At the PBE level, PdPt3Ge4 (Pm) shows a volume of 16.8 Å³/atom. According to PBE+D3, ZnHgSeTe (Pmm2) (+1% biaxial strain in the (100) plane) has a volume of 28.9 Å³/atom. According to PET-OMAD-S (machine-learned potential), monoclinic In2ScAlN4 (Pm) (+1% equibiaxial strain in (100)) has a volume of 14.0 Å³/atom. According to SevenNet-l3i5+D3(BJ) (machine-learned potential), tetradymite-type Sb2SeTe2 (-2% equibiaxial strain in (0001)) has a volume of 29.2 Å³/atom. In experiments on unstrained Sb2SeTe2 (R-3m), the volume is 30.32 Å³/atom (302 K, diffraction). At the PET-OMat-S (machine-learned potential) level, PbMg2Se3 (P-3m1) shows a volume of 23.8 Å³/atom. According to rigid-ion Morse (force field), orthorhombic BaCaTi2O6 (Amm2) (+1% equibiaxial strain in (001)) (remark: doubtful) has a volume of 12.3 Å³/atom. According to PBE, low quartz (silicon dioxide) has a volume of 12.6 Å³/atom. Experiment gives SiO2 (P3221) a volume of 12.58 Å³/atom (298 K, diffraction). At the PBE level, rhombohedral Ge3Sn3N8 (R3) shows a volume of 13.5 Å³/atom. According to rev-vdW-DF2, orthorhombic Ta2O5 (tantalum(V) oxide) (Cmmm) has a volume of 13.7 Å³/atom. In the lab, Ta2O5 (Pmmm) shows a volume of 12.73 Å³/atom (diffraction). According to GFN1-xTB (tight binding), In5GaN6 (P3m1) (+3% biaxial strain in the (0001) plane) has a volume of 17.2 Å³/atom. According to PBEsol, cubic NaMgNdHg (F-43m) (under uniaxial strain of +2% in the [001] direction) (remark: not the ground state) has a volume of 26.2 Å³/atom. According to MACE-MPA-0 (machine-learned potential), Pb2SSe (P4/mmm) (+1% uniaxial strain along [001]) has a volume of 29.0 Å³/atom. According to PBE+D3(BJ), rhombohedral InGaSe2 (R3m) has a volume of 26.7 Å³/atom. According to PBE, YInGa2O6 (Cm) has a volume of 12.8 Å³/atom. At the r²SCAN+D4 level, trigonal In2SSe2 (P3m1) shows a volume of 25.0 Å³/atom. At the WC level, cubic Nb6CoCu (Pm-3) shows a volume of 16.1 Å³/atom. At the r2SCAN level, berthierite (FeSb2S4) (Pnma) (under uniaxial strain of -0.8% in the [100] direction) (remark: doubtful) shows a volume of 20.3 Å³/atom. As measured, unstrained FeSb2S4 (Pnma) has a volume of 21.65 Å³/atom (diffraction). At the PBEsol level, kesterite-type copper zinc tin selenide (-1.2% equibiaxial strain in (001)) shows a volume of 22.5 Å³/atom. Experiment gives unstrained Cu2ZnSnSe4 (I-42m) a volume of 22.93 Å³/atom (diffraction). According to r2SCAN, orthorhombic BaPbTi2O6 (Pmm2) (+3% equibiaxial strain in (100)) (remark: doubtful: it relaxed to a cell whose proportions differ from the given one's by over 8%) has a volume of 13.4 Å³/atom. According to rev-vdW-DF2, hexagonal ZrWS4 (P-6m2) has a volume of 20.0 Å³/atom. At the r2SCAN level, hexagonal ZrCo6Ge6 (P6/mmm) shows a volume of 12.9 Å³/atom. Measurements on it find a volume of 13.32 Å³/atom (diffraction). According to PBEsol, TiNb3N2 (Imm2) has a volume of 13.1 Å³/atom. At the PET-MAD-S 1.6 (machine-learned potential) level, hexagonal LaCl3 (P63/m) shows a volume of 26.9 Å³/atom. At the PET-OMAD-S (machine-learned potential) level, orthorhombic Au2GaAl3 (Pmmm) (at 3 GPa) shows a volume of 18.1 Å³/atom.